| Formula | Symmetry | Case | Functional | Remark | Result | observed |
|---|---|---|---|---|---|---|
| HgGeTe₂ | - | two-dimensional structure, ε_biax = -1.2% in plane | RPBE | - | strain energy Es 2.406 meV per atom; avg. in-plane σ2D (tension > 0) -0.628 N/m | - |
| CsLiTa₂O₆ | Pmm2, orthorhombic | - | DFT-PBEsol | without LO-TO splitting | highest optical phonon frequency at Γ 911 cm-1 | - |
| GaAl₆SbAs₆ | Imm2, orthorhombic | - | DFT-PBE | doubtful | directional harmonic mean hole mass ⟨1/mh*⟩⁻¹ 0.220 m₀ | - |
| Ga2B2N3As | Pmm2 | at 2 GPa | rev-vdW-DF2 | doubtful | directional harmonic mean hole mass ⟨1/mh*⟩⁻¹ 1.147 m₀ | - |
| α-Sr2VO4 | I4/mmm | +0.75% biaxial strain in the (110) plane | optB86b-vdW | - | net magnetic moment μ 0.12 μB per atom | - |
| Al₃GaO₆ | R3, rhombohedral | pressurized to 4 GPa | HSEsol | - | calculated band gap 6.84 eV | Al3GaO6 (alloy, R-3c): band gap 7.88 eV (film, XPS energy-loss onset) |
| ZnSiPBi | R3m, rhombohedral | pressurized to 2 GPa | DFT-r2SCAN | doubtful: the k-mesh, or the interpolation on it, may be too coarse | electronic density of states at the Fermi level N(EF) 0.576 states/eV per atom; average electron speed at the Fermi level 5.219 10⁵ m/s | - |
| HfSnI8 | P2 | - | DFT-HSE06 | - | calculated band gap 1.19 eV | - |
| HfTi3O8 | C2/m | - | DFT-PBE | - | volume 11.2 Å³ per atom | - |
| Sr₂HgB₂O₆ | R3̄m, rhombohedral | (0001) biaxial strain, ε = -3% | DFT-PBE | doubtful | directional harmonic mean hole mass ⟨1/mh*⟩⁻¹ 1.243 m₀ | - |
| K₂TaNbO₆ | P4mm, tetragonal | - | DFT-r2SCAN | - | calculated band gap 2.27 eV | KTa0.5Nb0.5O3 (alloy): band gap 3.6 eV |
| LuNi9Hg2 | P4/mbm | - | DFT-PBE | - | a 8.200 Å; c lattice constant 4.829 Å | - |
| In2PAs | Cm | - | rSCAN | - | enthalpy of formation -0.37 eV per atom | - |
| LuIn₃ | Pm3̄m, cubic | - | DFT-r2SCAN | doubtful | average electron speed at the Fermi level 7.539 10⁵ m/s | - |
| GeSi₃O₈ | C2, monoclinic | -1.5% [010] uniaxial strain | DFT-PBEsol | - | me* 0.59 m₀ | - |
| quartz (SiO₂) | P3₁21, trigonal | - | DFT-PBEsol | - | volume 12.9 Å³ per atom | volume 12.56 Å³/atom (298 K, diffraction) |
| BaSrHf₂O₆ | Imm2, orthorhombic | sheared by +2.25% between the [100] and [010] axes | DFT-PBEsol | doubtful | directional harmonic mean hole mass ⟨1/mh*⟩⁻¹ 2.455 m₀ | - |
| SrCaZr2O6 | Fm-3m | - | DFT-r2SCAN | - | me* 0.52 m₀ | - |
| Y₂Zn₁₇ | R3̄m, rhombohedral | -1.2% [0001] uniaxial strain | DFT (LDA) | - | calculated band gap 0.00 eV | - |
| HT-clinoenstatite MgSiO₃ | - | uniaxially strained by +2% along [001], zero transverse strain | PBEsol0 | - | calculated direct band gap 6.951 eV | unstrained MgSiO3 (enstatite, Pbca): band gap 8.8 eV (300 K, normal-incidence specular reflectance) |
| Pb₂SSe | P4/mmm, tetragonal | - | MACE-MPA-0 (machine-learned potential) | - | volume 28.8 Å³ per atom | - |
| Mo2Co | Fm-3m | at 1.5 GPa | PET-OMAD-S (machine-learned potential) | - | volume 15.1 Å³ per atom | - |
| 1T-TiSe₂ | - | - | DFT (LDA) | without LO-TO splitting | highest optical phonon frequency at Γ 311 cm-1 | - |
| NaCuO₂ | P4/mmm, tetragonal | - | DFT-r2SCAN | - | enthalpy of formation -0.93 eV per atom | - |